Computed values

CoTaTe3 (P21/m)
functional: DFT-r2SCAN
remark: the magnetic order is undecided
highest magnetic moment on any atom: 1.64 μB
magnetic polarization J: 0.00 T
abs(P(E<sub>F</sub>)): 0.00 %
energy by which FM order is favored over the best competing order: -2 meV per magnetic atom

WZr<sub>15</sub>Ca<sub>16</sub>O<sub>48</sub> (P-1, #2)
functional: DFT-PBEsol
remark: the magnetic order is undecided
highest magnetic moment on any atom: 0.71 μB
magnetic polarization J: 0.02 T
abs(P(E<sub>F</sub>)): 100 %
energy by which FM order is favored over the best competing order: -3 meV per magnetic atom

Gd<sub>2</sub>NBr<sub>2</sub> (P-3m1, #164)
functional: r2SCAN+rVV10
remark: the magnetic order is undecided
highest magnetic moment on any atom: 7.03 μB
magnetic polarization J: 0.00 T
abs(P(E<sub>F</sub>)): 0.00 %
energy by which FM order is favored over the best competing order: -3 meV per magnetic atom

MgGe4V2O12 (P1)
functional: r2SCAN+U
highest magnetic moment on any atom: 1.51 μB
magnetic polarization J: 0.00 T
energy by which FM order is favored over the best competing order: -1 meV per magnetic atom

TiErSb (I4/mmm, #139)
functional: DFT-r2SCAN
remark: 4f moments left out
highest magnetic moment on any atom: 1.27 μB
magnetic polarization J: 0.00 T
abs(P(E<sub>F</sub>)): 0.00 %
energy by which FM order is favored over the best competing order: -43 meV per magnetic atom

WGa15Ge4Sb8Te4 (Cm)
functional: r2SCAN+rVV10
highest magnetic moment on any atom: 1.43 μB
magnetic polarization J: 0.00 T
energy by which FM order is favored over the best competing order: -14 meV per magnetic atom

Yb<sub>3</sub>B<sub>5</sub>O<sub>12</sub> (Pmna, #53)
functional: DFT-r2SCAN
remark: the magnetic order is undecided
highest magnetic moment on any atom: 0.93 μB
magnetic polarization J: 0.19 T
energy by which FM order is favored over the best competing order: 0.0 meV per magnetic atom

RuCo<sub>3</sub>O<sub>8</sub> (Immm, #71)
functional: DFT-r2SCAN
highest magnetic moment on any atom: 0.43 μB
magnetic polarization J: 0.11 T
abs(P(E<sub>F</sub>)): 61 %

1T-NbTe<sub>2</sub> (P-3m1, #164)
functional: r2SCAN+D4
remark: the magnetic order is undecided
highest magnetic moment on any atom: 0.23 μB
magnetic polarization J: 0.00 T
abs(P(E<sub>F</sub>)): 0.00 %
energy by which FM order is favored over the best competing order: -2 meV per magnetic atom

NaNi(SO4)F (C2/c)
functional: r2SCAN+U
highest magnetic moment on any atom: 1.72 μB
magnetic polarization J: 0.00 T
energy by which FM order is favored over the best competing order: -10 meV per magnetic atom

GaMnGe (P4/nmm, #129)
functional: DFT-r2SCAN
highest magnetic moment on any atom: 3.43 μB
magnetic polarization J: 0.00 T
abs(P(E<sub>F</sub>)): 0.00 %
energy by which FM order is favored over the best competing order: -19 meV per magnetic atom
experiment: ordered moment 1.66 μB (Cu2Sb type, for Mn, M(I) site), saturation magnetisation 0.417 T (293 K)

Ni16Sn15WO48 (R3)
functional: r2SCAN+U
highest magnetic moment on any atom: 1.71 μB
magnetic polarization J: 0.00 T

La16VSi11 (P-4)
functional: DFT-r2SCAN
remark: the magnetic order is undecided
highest magnetic moment on any atom: 3.49 μB
magnetic polarization J: 0.10 T
abs(P(E<sub>F</sub>)): 56 %
energy by which FM order is favored over the best competing order: -8 meV per magnetic atom

Co<sub>3</sub>Si (P6<sub>3</sub>/mmc, #194)
functional: DFT-r2SCAN
highest magnetic moment on any atom: 1.43 μB
magnetic polarization J: 1.09 T
abs(P(E<sub>F</sub>)): 25 %
energy by which FM order is favored over the best competing order: 16 meV per magnetic atom

Cr<sub>2</sub>MgO<sub>4</sub> (Cmcm, #63)
functional: r2SCAN+U
highest magnetic moment on any atom: 2.38 μB
magnetic polarization J: 0.00 T
energy by which FM order is favored over the best competing order: -61 meV per magnetic atom
experiment: Cr2MgO4 (I41/amd): ordered moment 1.94 μB (for Cr, neutron diffraction)

Fe<sub>7</sub>Ge<sub>3</sub> (R-3m, #166)
functional: r2SCAN+rVV10
highest magnetic moment on any atom: 2.80 μB
magnetic polarization J: 1.60 T
abs(P(E<sub>F</sub>)): 46 %
energy by which FM order is favored over the best competing order: 26 meV per magnetic atom